Simulation summary

At the DFT-PBEsol level, the CuPt-ordered In0.5Ga0.5Sb(11-20) surface (8.9 Å film) shows a conduction band minimum below the vacuum level of 3.96 eV.

At the DFT (LDA) level, a free-standing 2D crystal of SnPbO2 [No. 129] (2 layers) shows a conduction band minimum below the vacuum level of 2.73 eV.

Experimentally, Sb2Se3 (Pnma) has an electron affinity of 4.15 eV. According to PBE+D3, a free-standing 2D crystal of Sb2Se3 [No. 62] (1 layer) has a conduction band minimum below the vacuum level of 4.37 eV.

At the DFT-PBE level, the (11-20) surface of Al5P3As2 [R3m] (7.9 Å film) shows a conduction band minimum below the vacuum level of 4.29 eV.

At the SCAN level, the (0001) surface of ScInO3 [R-3] (19.1 Å film) shows a conduction band minimum below the vacuum level of 2.99 eV.

According to PBE+D3(BJ), the (010) surface of MgCdZn2O4 [Cm] (8.3 Å film) has a conduction band minimum below the vacuum level of 4.33 eV.

According to DFT-PBE, a free-standing 2D crystal of ordered GaTe0.5Se0.25S0.25 (remark: doubtful) has a conduction band minimum below the vacuum level of 4.00 eV.

According to rev-vdW-DF2, a sheet of AgCrP2Se6 [C2] (1 layer) has a conduction band minimum below the vacuum level of 4.66 eV.

At the DFT (LDA) level, the ordered Sn0.25Si0.75(11-20) surface [No. 156] (6.1 Å film, hydrogen-capped) shows a conduction band minimum below the vacuum level of 3.29 eV.

At the PBE+D3 level, the CdCaF4(100) surface [No. 59] (3.9 Å film) shows a conduction band minimum below the vacuum level of 3.38 eV.

At the DFT-PBE level, the TaLi2SbO6(11-20) surface [No. 148] (5.2 Å film) shows a conduction band minimum below the vacuum level of 4.15 eV.

At the r²SCAN+D3(BJ) level, the 2H-AlP(11-20) surface (7.7 Å film) shows a conduction band minimum below the vacuum level of 3.95 eV.

As measured, InSe (layered, R3m) has an electron affinity of 4.45 eV (few layers). According to PBE+D3(BJ), a sheet of ε-InSe [P-6m2] (2 layers) has a conduction band minimum below the vacuum level of 4.56 eV.

At the DFT (LDA) level, a free-standing 2D crystal of Sn2GeSe6 [No. 148] (3 layers) shows a conduction band minimum below the vacuum level of 5.74 eV.

According to DFT (LDA), the gamma-Y2Si2O7(010) surface (5.4 Å film) has a conduction band minimum below the vacuum level of 2.87 eV.

In experiments on InN (P63mc), the electron affinity is 5.8 eV (approximate). According to RPBE, the cubic InN(110) surface (10.7 Å film) has a conduction band minimum below the vacuum level of 4.61 eV.

At the DFT-PBEsol level, the ordered YSc0.5Ga0.5N2(010) surface [No. 8] (6.5 Å film) shows a conduction band minimum below the vacuum level of 1.99 eV.

Experimentally, SnSe (orthorhombic (GeS-type, Pnma)) has an electron affinity of 4.03 eV ((100) face, photoemission plus optical absorption). At the DFT-PBE level, the rocksalt SnSe(110) surface (8.4 Å film) shows a conduction band minimum below the vacuum level of 3.83 eV.

At the HSE03 level, a free-standing 2D crystal of NbScP2Br2 [No. 6] (2 layers) (remark: doubtful) shows a conduction band minimum below the vacuum level of 4.63 eV.

Experimentally, the (110) surface of InSb (F-43m) has an electron affinity of 4.59 eV (single crystal, (110) face, photoelectric threshold minus gap). At the DFT-HSE06 level, the InSb(110) surface (14.1 Å film) shows a conduction band minimum below the vacuum level of 3.93 eV.

At the rev-vdW-DF2 level, a free-standing 2D crystal of ordered In0.75Ga0.25Se (remark: doubtful) shows a conduction band minimum below the vacuum level of 4.77 eV.

When HfO2 (phase not stated) is measured, the electron affinity is 2.7 eV. At the DFT-PBEsol level, the t-HfO2(100) surface (8.9 Å film) shows a conduction band minimum below the vacuum level of 1.88 eV.

According to DFT (LDA), a free-standing 2D crystal of BiSb3Te6 [No. 6] (1 layer) has a conduction band minimum below the vacuum level of 4.49 eV.

According to DFT-PBE, the (11-20) surface of AlBN2 [R3m] (8.5 Å film) has a conduction band minimum below the vacuum level of 2.56 eV.